* V (space group Im-3m): GGA-PBE volume 14 Å³ per atom [measured: volume = 13.89 Å³/atom (diffraction)]
* C54 TiGe2 (space group Fddd), +1.5% uniaxial strain along [010]: GGA-PBEsol unit cell dimension a 4.986 Å, b 8.655 Å, cell length c 8.724 Å, ρ 6.814 g/cm3, mean nearest-neighbour distance 2.610 Å, minimum distance from Ge to its nearest neighbors 2.610 Å [measured: TiGe2 (Fddd): a = 8.611, b = 5.031, c = 8.789 Å (powder XRD, on the paper's own axes); unstrained TiGe2 (TiSi2 type, Fddd): density = 6.69 g/cm³ (X-ray)]
* TiSiC2 (space group P63mc, hexagonal): r²SCAN conduction-band effective mass 0.42 m₀
* Ir2AgCuAl12 (space group P3m1, trigonal): r²SCAN electronic DOS in a window of about ±0.4 eV centered on the Fermi energy 0.284 states/eV per atom
* Cs3Cl2Br (space group P-6m2, hexagonal): PBE+D3 average ε∞ 2.433
* SiGe (space group Pmma, orthorhombic): HSE (remark: doubtful: the step to a band edge, which was taken from another method's bands, may not hold here) theoretical Eg 1.0 eV [measured: Si0.5Ge0.5 (alloy, amorphous): optical gap = 1.43 eV (film, hydrogenated a-Si,Ge:H, about 50 at.% Ge, magnetron sputtered, Tauc plot)]
* SnSi7Ge8 (space group P-4m2, tetragonal): GGA-PBEsol (remark: doubtful: the gap is so narrow that the bands may be inverted) directionally averaged hole effective mass (harmonic mean) 0.137 m₀
* calcite-type GaBO3 (space group R-3c), +3% biaxial strain in the (10-10) plane: GGA-PBEsol (remark: doubtful) directionally averaged hole effective mass (harmonic mean) 1.587 m₀
* LaLuO3 (space group P-3m1, trigonal), at 6 GPa: GGA-PBE unit cell dimension a 3.743 Å, cell length c 11.51 Å, ρ 8.604 g/cm3, mean nearest-neighbour distance 2.295 Å, minimum distance from La to its nearest neighbors 2.284 Å, distance from La to its farthest first-shell neighbor 2.658 Å
* TiWC (space group P3m1, trigonal), at 5 GPa: GGA-PBEsol volume 12 Å³ per atom
* Ga5P2As2Sb (space group R3m), -3% biaxial strain in the (0001) plane: GFN1-xTB (tight binding) total energy per atom referenced to zero strain 18.70 meV per atom, mean in-plane stress (negative in compression) -4.331 GPa
* ScGe2TaO6 (space group Fm-3m, cubic), at 4.5 GPa: r²SCAN (remark: doubtful) directionally averaged hole effective mass (harmonic mean) 1.555 m₀
* rocksalt BaTe (space group Fm-3m, cubic), -3% uniaxial strain along [111]: GGA-PBEsol total energy per atom referenced to zero strain 3.426 meV per atom, uniaxial tensile stress (negative in compression) -0.832 GPa
* K2OsH5Br (space group I4mm): SevenNet-l3i5 (machine-learned potential) (remark: not the ground state; doubtful: it relaxed to a cell whose proportions differ from the given one's by over 8%) wavenumber of the lowest-lying optical phonon at the Brillouin zone centre (negative if imaginary) -272.2 cm⁻¹
* Nb3MoS5Se3 (space group Cm): GFN1-xTB (tight binding) (remark: doubtful: it relaxed to a cell whose proportions differ from the given one's by over 8%; without LO-TO splitting) top zone-centre optical mode 333 cm⁻¹
* AlB2-type YB2 (space group P6/mmm, hexagonal): r²SCAN volume 12 Å³ per atom [measured: volume = 12.12 Å³/atom (diffraction)]
* Sb3As (space group R-3m, rhombohedral), -1.5% biaxial strain in the (0001) plane: GGA-PBE ε⊥ (normal to the (0001) plane) 1.904 %
* HfZrMo4N6 (space group P312, trigonal): r2SCAN+SOC (remark: doubtful: it includes the strain energy of another functional's geometry) formation energy from the elements -0.8 eV atom⁻¹
* Pb5STe4 (space group I4/mmm): GGA-PBE wavenumber of the lowest-lying optical phonon at the Brillouin zone centre (negative if imaginary) -89.71 cm⁻¹
* TlP, freestanding sheet: WC D(EF) 0.431 states/eV per atom
* CdZnSn2O6 (space group R3), +1% biaxial strain in the (0001) plane: GGA-PBEsol (remark: doubtful) directionally averaged hole effective mass (harmonic mean) 2.817 m₀
* Zn2PI, freestanding sheet: GGA-PBEsol mean nearest-neighbour distance 2.392 Å, distance between the outermost atomic planes 3.766 Å, unit cell dimension a 4.021 Å, average I-site bond length (3 nearest neighbors) 2.751 Å
* Ir15Al4 (space group P4/mmm, tetragonal): LAK electronic DOS in a window of about ±0.4 eV centered on the Fermi energy 0.872 states/eV per atom
* InSbNAs (space group P3m1, trigonal), on the lattice of InGaNAs: r²SCAN (remark: doubtful) mean Fermi speed 4.877 10⁵ m/s